{"compound": "CaSeS", "space_group": "Cmcm", "method": "HSE06+D3", "mean atomic volume [Å^3/atom]": 25.2}
{"compound": "trigonal Hf3NbAl2", "space_group": "P-3m1", "method": "PBEsol+SOC", "density of states within about 0.2 eV of the Fermi energy [states/eV per atom]": 0.877}
{"compound": "monoclinic K2InCl5", "space_group": "C2", "system": "fixed K2InBr5 cell", "method": "mBEEF", "theoretical direct band gap [eV]": 4.206}
{"compound": "trigonal SrCaPt2Ga2", "space_group": "P-3m1", "method": "DFT-r2SCAN", "E_form [eV/atom]": -0.92}
{"compound": "monoclinic Zn3Ga3Sb2AsS3", "space_group": "Cm", "method": "r2SCAN+D3(BJ)-ATM", "mean atomic volume [Å^3/atom]": 23.0}
{"compound": "Fr2RbBiH2F4", "space_group": "I4/mmm", "method": "DFT-HSE06", "mean atomic volume [Å^3/atom]": 24.5}
{"compound": "tetragonal Au2HgGeTe4", "space_group": "I-42m", "system": "-0.5% strain applied along the [100] axis", "method": "DFT-HSE06", "E_strain [meV/atom]": 0.081, "σ_uniaxial (tensile > 0) [GPa]": -0.160}
{"compound": "tetragonal LaRu2AsP", "space_group": "I4mm", "method": "DFT-r2SCAN", "E_form [eV/atom]": -1.02}
{"compound": "tetragonal Zr3GeO8", "space_group": "I-42m", "method": "AM05", "mean atomic volume [Å^3/atom]": 10.9, "expt.": "volume 10.91 Å³/atom (diffraction)"}
{"compound": "NiAs-type AlAs", "space_group": "P63/mmc", "system": "(0001) biaxial strain, ε_∥ = +2.4%, ε_⊥ = 0", "method": "PET-MAD-S 1.6 (machine-learned potential)", "wavenumber of the lowest-lying optical phonon at the Brillouin zone centre (negative if imaginary) [cm-1]": 135.1}
{"compound": "monoclinic Ta2GeP", "space_group": "Pc", "method": "HISS+SOC", "density of states within about 0.4 eV of the Fermi energy [states/eV per atom]": 0.361}
{"compound": "LaNaOS", "space_group": "P4/nmm", "method": "DFT-PBEsol", "hole effective mass (harmonic mean over directions) [m₀]": 0.761, "polycrystalline shear modulus in the Voigt-Reuss-Hill approximation [GPa]": 31.65, "VRH-averaged elastic modulus E [GPa]": 81.25, "single-crystal elastic constant C11 [GPa]": 130.3, "single-crystal elastic constant C12 [GPa]": 32.95}